a hybrid's calculation of manganese's light (HSE06 ΔSCF on r²SCAN+U's structure, scaled to measurement) run on S1 Se2 Zn3 (Cc, No. 9) finished: luminescence energy of divalent manganese = 2.147 eV
a hybrid's calculation of manganese's light (HSE06 ΔSCF on r²SCAN+U's structure, scaled to measurement) run on dolomite CaMg(CO3)2 finished: luminescence energy of divalent manganese = 1.832 eV